First-principles data

Formula	Symmetry	Functional	Result	lab value
alpha-SnO	P4/nmm	PET-OMATPES (a learned potential that was trained on r²SCAN), at its own relaxed structure and not DFT's	formation energy -1.35 eV/atom	formation enthalpy = -280.7 kJ/mol (298 K)
Bi₂ZnB₂O₇	Pba2	vdW-DF2	volume 13.1 Å³/atom	volume = 12.13 Å³/atom (293 K, diffraction)